First-principles data

Formula & Symmetry & System & Functional & Average volume per atom [A^3/atom] & lab value \\
\hline
Nd2AlGaO6 & #148 & -1.5% (0001) biaxial strain & PBEsol & 11 & - \\
TaSnPtS6 & P3m1 & at 3 GPa & rev-vdW-DF2 & 19 & - \\
ordered GaP0.8As0.2 & #119 & - & PBE & 21 & - \\
Co2Si & P63/mmc & at 16 GPa & PBEsol & 10 & Co2Si (Pnma) at ambient pressure: volume 10.89 Å³/atom (diffraction) \\
Sc3Zn2InO8 & #8 & - & MACE-MPA-0 (machine-learned potential) & 13 & - \\
Ga2O3 & Pbcn & -2.4% biaxial strain in the (001) plane & SevenNet-0 (machine-learned potential) & 10 & unstrained Ga2O3 (C2/m): volume 10.44 Å³/atom (273 K, diffraction) \\
Pd3Fe & #166 & - & EAM (force field) & 14 & - \\
RuCo3Si8 & R-3m & at 8 GPa & SevenNet-0 (machine-learned potential) & 13 & - \\
ZrW3N4 & C2/m & - & PET-OMat-S (machine-learned potential) & 11 & - \\
Mg2ZnCl6 & #12 & +2% (100) biaxial strain & LDA & 21 & - \\
LaRu3Si2 & #191 & +1% (10-10) biaxial strain & PET-OMat-S (machine-learned potential) & 17 & unstrained LaRu3Si2 (P63/m): volume 16.55 Å³/atom (diffraction) \\
ordered Cd0.5Zn0.5O & #156 & - & PBEsol & 14 & - \\